How well do first-principles methods describe cubic CaIn2S4?

Band gap
- calculated, SOGGA: 1.72 eV
- calculated, DFT-LDA: 1.54 eV
- calculated, r2SCAN+D3(BJ)-ATM: 2.32 eV
- calculated, HSEsol: 2.77 eV
- calculated, DSH+SOC: 3.28 eV
- calculated, HSE06 hybrid DFT: 2.75 eV
- calculated, r2SCAN meta-GGA: 2.32 eV
- calculated, DFT (PBEsol): 1.79 eV
- expt.: 1.98 eV

Volume
- calculated, HSEsol: 24.14 Å³/atom
- calculated, r2SCAN meta-GGA: 24.83 Å³/atom
- calculated, SevenNet-0+D3(BJ) (machine-learned potential): 24.65 Å³/atom
- calculated, DFT (PBEsol): 24.37 Å³/atom
- expt.: 22.33 Å³/atom (diffraction)

Lattice constant a
- calculated, r2SCAN meta-GGA: 11.16 Å
- expt.: 10.774 Å (spinel)
- expt.: 10.8 Å (spinel structure)